Computed values

| Formula | Space group | Case | experiment | Theory | Result |
|---|---|---|---|---|---|
| ordered W<sub>0.25</sub>Mo<sub>0.75</sub>C | P6<sub>3</sub>/mmc | +2.4% equibiaxial strain in (0001) | - | DFT-LDA | volume 10.5 Å^3/atom |
| LiH2N | P42/ncm | - | LiH2N (I-4): volume = 8.15 Å³/atom (diffraction) | MACE-MPA-0+D3(BJ) (machine-learned potential) | volume 7.4 Å^3/atom |
| SnCd<sub>4</sub>STe<sub>4</sub> | R3m | - | - | DFT-LDA | formation energy per atom -0.31 eV atom⁻¹ |
| Fe5CoNi4 | C2/m | - | - | DFT (PBE) | magnetic moment per atom 1.70 μB/atom |